Calculated properties

formula & symmetry & case & theory & remark & result & measured \\
\hline
HgZnSeTe & No. 25 & - & DFT-PBE & - & a 4.345 Å; unit-cell edge length b 4.397 Å; lattice constant c 6.238 Å & - \\
rock-salt LuS & Fm-3m & neutral Lu vacancy, 32-atom cell & DFT-PBE & - & mean radial displacement of the defect's first coordination shell (positive outward) -0.018 Å; maximum atomic displacement in the host lattice 0.018 Å & - \\
Ti4Si3Ge & No. 47 & - & DFT-PBEsol & - & a 3.616 Å; unit-cell edge length b 4.257 Å; lattice constant c 7.556 Å & - \\
Ge2BiSb3Te8 & Pm & sheet, 1 layer & HSE06@PBE & doubtful & IP 4.69 eV & - \\
WSTe & No. 160 & - & DFT-HSE06 & - & computed minimum direct energy gap 2.142 eV & - \\
wurtzite cadmium sulfide & No. 186 & Au on the Cd site, substituted fraction x = 1/18 & PBE+D3(BJ) & doubtful: it includes the strain energy of another functional's geometry & substitution energy E_sub 2.49 eV & - \\
Rb4B4Se5S7 & No. 1 & - & DFT-PBEsol & - & mean atomic volume 24.1 Å^3/atom & - \\
ZnPbSeTe & No. 160 & atomically thin sheet, 4-layer stack & DFT (LDA) & - & computed bandgap energy 0.44 eV & - \\
α-cristobalite GeO2 & P41212 & - & DFT-PBEsol & - & bulk modulus K 18 GPa & GeO2 (rutile type, P42/mnm): bulk modulus = 250 GPa \\
CuCoV (010) & No. 44 & 7.0 Å slab & r2SCAN+rVV10 & - & work function 4.59 eV & - \\
chalcopyrite copper gallium telluride (110) & - & 6.4 Å slab & HSE03 & - & computed bandgap energy 0.89 eV & bulk CuGaTe2 (I-42d): band gap = 1.24 eV (at about 300 K) \\
Ta2AgLiO6 & No. 155 & - & MACE-MPA-0 (machine-learned potential) & - & bulk modulus K 158 GPa & - \\
MoWS4 & No. 51 & atomically thin sheet, 2-layer stack & PBE+D3(BJ) & - & electron affinity 4.14 eV & - \\
LiC & Immm & Mg substituting for Li, under -1.5% of biaxial strain in the (100) plane, 25% Mg & DFT-PBE & - & computed max. energy gap near EF 2.710 eV; computed E_LUMO − E_HOMO 0.000 eV & - \\
LaCsNF (11-20) & No. 160 & 3.9 Å slab & DFT-PBE & - & electron affinity 1.23 eV & - \\
TiSn3S4Se4 & Cm & F substituting for S (site 2 of 3), 1 in 8 & DFT (LDA) & doubtful: it includes the strain energy of another functional's geometry & substitution energy E_sub -2.94 eV & - \\
zirconium titanate (ZrTiO4) & No. 11 & (010)-oriented surface, 3.8 Å slab & AM05 & doubtful: it includes the strain energy of another functional's geometry & surface energy per unit area 0.42 J m⁻² & - \\
In3ScO6 & No. 146 & neutral In self-interstitial, 30-atom supercell, referenced to the pure elements & DFT-PBE & doubtful & formation energy E_f 4.72 eV & - \\
C14 Mn2Zr (10-10) & No. 194 & 4.2 Å slab & DFT-PBEsol & - & work function 3.56 eV & - \\
NbSeSBr2 & No. 12 & atomically thin sheet, 1 layer thick & PBE+D3(BJ) & - & conduction-band effective mass 0.86 mₑ & - \\
MgCoO2 & Pc & neutral O vacancy (next to 3 Co and 1 Mg), 32-atom cell & DFT-PBEsol & - & total magnetization of the cell 0.000 μB; maximum site-projected spin moment 2.133 μB & - \\
t-lanthanum niobate (001) & - & 8.6 Å slab & DFT-PBEsol & - & computed minimum direct energy gap 3.932 eV & LaNbO4 (C2/c): optical gap = 4.35 eV (from a fit that allows for excitons, at an unstated temperature, by diffuse reflectance, on a powder) \\
TiZrBa2O6 & No. 225 & Hf on the Zr site, substituted fraction x = 1/4 & DFT-PBE & doubtful & substitution energy E_sub -0.39 eV & - \\
boron nitride (BN) & No. 187 & atomically thin sheet, 1 layer thick & PET-MAD-S 1.6 (machine-learned potential) & doubtful: it includes the strain energy of another functional's geometry & ΔEf -1.40 eV atom⁻¹ & - \\